PbSnSSe (Cm), (010) surface, 8.5 Å film
functional: r2SCAN
CBM depth below vacuum: 4.0 eV

AlGaS3 (Pnma, #62)
functional: evGW0@r2SCAN
computed widest DOS gap near the Fermi level EF: 4.439 eV
computed E_gap (HOMO-LUMO): 4.439 eV

Fe2Si (P-62m), Co substituting for Fe (13-fold site), 1 in 18
functional: r2SCAN
lattice constant a: 6.369 Å
c lattice constant: 2.934 Å
mean distance between the dopant and its 13 nearest neighbours: 2.613 Å
volume change per atom: -0.497 %

PtPd4 (I4/m), (110) surface, 13.0 Å film
functional: r2SCAN+D3(BJ)-ATM+SOC
workfunction: 4.8 eV

NiPt7Al4 (Pm)
functional: TM
remark: doubtful: it includes the strain energy of another functional's geometry
energy of mixing ΔE_mix (reference states: Ni2Al and Pt2Al, both in space group Pnma): -8.210 meV atom⁻¹

Br2O5Sb4 (P2_1/c, #14)
functional: HSE06
computed widest DOS gap near the Fermi level EF: 3.250 eV
computed E_gap (HOMO-LUMO): 3.250 eV
measured: band gap = 3.4 eV (powder, UV-vis absorption edge)

Hg3S4Se2Zn3 (Pmm2, #25), Zn-site Cu (CuZn) (site 3 of 3), 1 of 6 replaced
functional: r2SCAN+rVV10
substitutional energy: 1.7 eV

ordered CdTe0.25Se0.5S0.25 (Cm, #8)
functional: HSE06
mean interatomic distance between sulfur and its 4 nearest neighbouring atoms: 2.592 Å
mean interatomic distance between tellurium and its 4 nearest neighbouring atoms: 2.792 Å

EuIrSn2 (Cmcm), (001) surface, 11.2 Å film
functional: r2SCAN
surface energy γ: 1.0 J m-2

Cl6Cs2TiTl (Fm-3m, #225)
functional: r2SCAN
lattice constant a: 10.92 Å

La2AgCu4Ge3 (P-4m2)
functional: r2SCAN
electronic DOS in a window of about ±0.4 eV centered on the Fermi energy: 0.393 states/eV per atom

BeCdSe2 (I-42d, #122), (110) surface, film 4.0 angstroms in thickness
functional: LDA
ionization potential (IP): 6.4 eV

Pd2Au5Zn (Pbam), neutral Pd vacancy, 32-atom cell
functional: r2SCAN
electronic DOS in a window of about ±0.4 eV centered on the Fermi energy: 0.280 states/eV per atom

AgCo2 (P-3m1, #164), (10-11) surface, film 4.5 angstroms in thickness
functional: r2SCAN
workfunction: 4.5 eV

TiIrGe (P-6m2)
functional: MACE-MPA-0 (machine-learned potential)
formation energy from the elements: -0.7 eV per atom

Ag5F8In (I-4, #82), neutral O at an interstitial site (O_i), 28 atoms per supercell
functional: r2SCAN
maximum atomic displacement in the host lattice: 0.747 Å